First-principles data

* hexagonal KSrCO3F (space group P-6m2, no. 187): GLLB-SC (remark: doubtful) reciprocal of the direction-averaged inverse hole effective mass 2.805 m0
* rhombohedral AgCrSe2 (space group R3m, no. 160), biaxially strained by +1% in the (0001) plane, cell otherwise fixed: CHGNet 0.3.0 (machine-learned potential) (remark: without LO-TO splitting) highest optical phonon frequency at Γ 211 cm^-1; vs measured: unstrained AgCrSe2 (R3m): highest zone-centre phonon = 263.7 cm⁻¹ (single crystal, in the basal plane, 14 K, infrared reflectivity)
* Ga2Se3 (space group P6122): PET-OMAD-S (machine-learned potential) average volume per atom 24.6 Å3/atom; vs measured: Ga2Se3 (Cc): volume = 24.56 Å³/atom (diffraction)
* GeSi3 (space group C2): PET-MAD-S 1.6 (machine-learned potential) average volume per atom 18.9 Å3/atom
* HfNbAlC (space group P3m1): SevenNet-l3i5 (machine-learned potential) average volume per atom 15.7 Å3/atom
* trigonal Ga2AlP2As (space group P3m1, no. 156): MACE-MPA-0 (machine-learned potential) C44 37.37 GPa
* triclinic Li2BiSbF12 (space group P-1, no. 2): PBEsol lowest optical-branch frequency at the BZ center (negative for an imaginary mode) 66.44 cm^-1
* δ-MoN (space group P63mc, no. 186), (0001) plane strained biaxially by -3.6%: PBE mean density of states in a window of roughly ±0.4 eV centred on E_F 0.464 states/eV per atom, energy relative to the unstrained structure 53.74 meV atom⁻¹, average in-plane stress (tensile positive) -24.36 GPa